Calculated properties

Compound	Space group	Case	Theory	Remark	Calculated band gap [eV]	experiment
Na2SnSi3O9	P63/m	-	HSE06	-	5.62	-
Ag₂HgGeSeS₃	Pc, No. 7	-	r2SCAN	-	0.73	-
double perovskite lanthanum magnesium titanate	-	-	HSE06	-	5.01	-
NaTaSb₂	R3̄m, No. 166	-	r2SCAN+rVV10	-	0.00	-
o-zirconium(IV) nitride	-	-	HSE06	-	0.65	band gap 1.8 eV (optical absorption)
Rh₇WSe₃₆Cl₂₄	P1, No. 1	-	r2SCAN+rVV10	-	0.90	-
ScInS₂	R3̄m, No. 166	-	HSE06	-	0.82	-
Pr₃AsBr₃	I4₁32, No. 214	-	r2SCAN+rVV10	4f levels left out	0.00	-
La₂ZnO₄	Pnma, No. 62	-	r2SCAN+rVV10	-	3.24	-
Mg₈Hg₁₆CSe₁₆S₈	P1, No. 1	nonmagnetic calculation	r2SCAN+rVV10	-	0.61	-
NiFe8Ga7Te8O48	C2	-	HSE06	-	2.61	-
La₂Rh₂In	P4/mbm, No. 127	-	r2SCAN+rVV10	-	0.00	-
Ba₁₆HfTi₇Se₃₂	Cm, No. 8	-	HSEsol	-	2.73	-
rubidium tungstate (Rb₂WO₄)	C2/m, No. 12	-	HSE06	-	6.29	-
BiSb₃Se₆	P2₁/m, No. 11	-	DD-r2SCANH with spin-orbit coupling	-	1.12	-
Bi₁₆Sc₁₅SbO₄₈	R3, No. 146	-	r2SCANh	-	2.77	-
LuY17Ir6O36	P1	-	r2SCANh	-	3.54	-
SrCu₂GeS₄	I4̄2m, No. 121	-	HSE06	-	2.10	SrCu2GeS4 (trigonal): band gap 2.8 eV
Ba₂₄Pt₃Ti₂₀SiO₇₂	P3m1, No. 156	-	HSE06	-	3.49	-
zinc-blende beryllium telluride	-	-	r2SCAN+rVV10	-	2.30	band gap 2.7 eV (zincblende)
MgPa₂O₆	Immm, No. 71	-	HSE06	-	4.41	-
NaAg7Cr8Zr8S32	Fmm2	-	HSE06	-	1.49	-
Hf₂Ta₃Si₄	P2₁/c, No. 14	-	r2SCAN	-	0.00	-
Bi₆SeO₁₂	R3̄, No. 148	-	HSE06	-	2.97	-